At the r2SCAN0 level, Be3Al2Si6O18 beryl shows an isotropic shear modulus of 83.0 GPa, an isotropic Young's modulus of 218 GPa, an isotropic Poisson's ratio of 0.315, an elastic constant C11 of 329 GPa, an elastic constant C12 of 140 GPa and an elastic constant C13 of 131 GPa. As measured, it has a shear modulus of 79.2 GPa (beryl, 298 K, isotropic average), a Poisson's ratio of 0.309 (beryl, single crystal, 298 K, sample of density 2.698 g/cm3, Hill average from single-crystal elastic constants, ultrasonic pulse), a C11 of 297.1 GPa (beryl, single crystal, 298 K, sea-green natural crystal), a C12 of 128.9 GPa (hexagonal, single crystal, 298 K) and a C13 of 118.5 GPa (hexagonal, single crystal, 298 K).

According to PBE+D3, LaB6 in Pm-3m has an isotropic shear modulus of 137 GPa, an isotropic Young's modulus of 329 GPa, an isotropic Poisson's ratio of 0.198, an elastic constant C11 of 492 GPa, an elastic constant C12 of 25.8 GPa and an elastic constant C13 of 25.8 GPa. Experimentally, it has a Young's modulus of 479 GPa (298 K), a Poisson's ratio of 0.2, a C11 of 453.3 GPa (single crystal, 300 K, sound velocity) and a C12 of 18 GPa (single crystal, 200 K, ultrasonic).

According to rVV10, K3B6O10Br in R3m has a formation energy of -2.46 eV/atom.

According to revPBE, cubic V3Si has a bulk modulus of 189 GPa. In experiments on it, the bulk modulus is 176 GPa (300 K).

According to vdW-DF2, rock-salt CaO in Fm-3m has a formation energy of -3.38 eV/atom. As measured, CaO (Fm-3m) has a formation enthalpy of -151.7 kcal/mol (rock salt).

At the r2SCANh level, CoPdO2 delafossite shows an elastic constant C33 of 644 GPa, an elastic constant C44 of 63.7 GPa and an elastic constant C66 of 114 GPa.

At the PBEsol level, B2 YMg shows an isotropic shear modulus of 21.2 GPa, an isotropic Young's modulus of 54.4 GPa, an isotropic Poisson's ratio of 0.285, an elastic constant C11 of 52.6 GPa, an elastic constant C12 of 36.8 GPa and an elastic constant C13 of 36.8 GPa. As measured, YMg (Pm-3m) has a shear modulus of 26.8 GPa (Voigt average from measured stiffnesses), a C11 of 53.3 GPa and a C12 of 36.4 GPa.

According to r²SCAN, Be4B in P4/nmm has an elastic constant C33 of 326 GPa, an elastic constant C44 of 182 GPa and an elastic constant C66 of 117 GPa.

According to HSE06+D3, B2 CoAl has a lattice constant a of 2.818 Å. Measurements on it find a = 2.86 Å.

At the PBEsol level, double perovskite Cs2NaFeCl6 shows a lattice constant a of 10.260 Å. As measured, it has a = 10.34 Å (295 K, powder X-ray diffraction).

According to B3LYP, PbFeO(BO3) in Pnma has an elastic constant C33 of 95.9 GPa, an elastic constant C44 of 58.9 GPa and an elastic constant C66 of 45.1 GPa.

According to PBE+U, andradite garnet Ca3Fe2Si3O12 has a lattice constant a of 12.196 Å. As measured, it has a = 12.048 Å (andradite, synthetic end member).

At the r2SCANh level, rutile FeF2 in P42/mnm shows an elastic constant C33 of 185 GPa, an elastic constant C44 of 36.7 GPa and an elastic constant C66 of 83.9 GPa. Measurements on it find a C33 of 173.2 GPa (298 K).

According to HSE06, corrected for spin-orbit coupling, Pb5S2I6 in C2/m has a calculated band gap of 2.03 eV. Experiment gives it an optical gap of 2.0 eV (approximate value, reflection spectra).

According to vdW-DF3-opt2, LuFe2O4 in R-3m has a lattice constant a of 3.404 Å and a lattice constant c of 25.110 Å. When it is measured, a = 3.441, c = 25.28 Å (diffraction).

At the r2SCAN+rVV10, harmonic level, Nb3Br8 in R-3m (remark: without LO-TO splitting) shows a highest zone-center phonon frequency of 308 cm-1. In experiments on it, the highest zone-centre phonon is 310 cm⁻¹ (300 K, polarized Raman scattering).